How well do first-principles methods describe Hg(CN)2 (I-42d)?

### Formation energy
| source | value | notes |
|---|---|---|
| r²SCAN+D4 | 0.556 eV/atom | calculated |
| r²SCAN+rVV10 | 0.566 eV/atom | calculated |
| experiment | 63 kcal/mol, or 0.546 eV/atom | formation enthalpy, 298 K |
| experiment | 62.5 kcal/mol, or 0.542 eV/atom | formation enthalpy, 298 K |
| experiment | 263.6 kJ/mol, or 0.5464 eV/atom | formation enthalpy, tetragonal, 298 K |

### Lattice constant c
| source | value | notes |
|---|---|---|
| r²SCAN+D3(BJ) | 8.715 Å | calculated |
| HSE06+D3 | 8.994 Å | calculated |
| experiment | 8.9 Å | tetragonal |
| experiment | 8.896 Å | single crystal |
| experiment | 8.902 Å | diffraction |
| experiment | 8.94 Å | F1_1 type |

### Lattice constant a
| source | value | notes |
|---|---|---|
| HSE06+D3 | 9.638 Å | calculated |
| r²SCAN+D3(BJ) | 9.588 Å | calculated |
| experiment | 9.692 Å | diffraction |
| experiment | 9.693 Å | single crystal |
| experiment | 9.71 Å | F1_1 type |